Calculated properties

| Compound | Symmetry | System | experiment | Theory | Average volume per atom [A^3/atom] |
|---|---|---|---|---|---|
| HfSiSe | #129 | -1% (100) biaxial strain | unstrained HfSiSe (P4/nmm): volume = 18.27 Å³/atom (diffraction) | r²SCAN | 17.8 |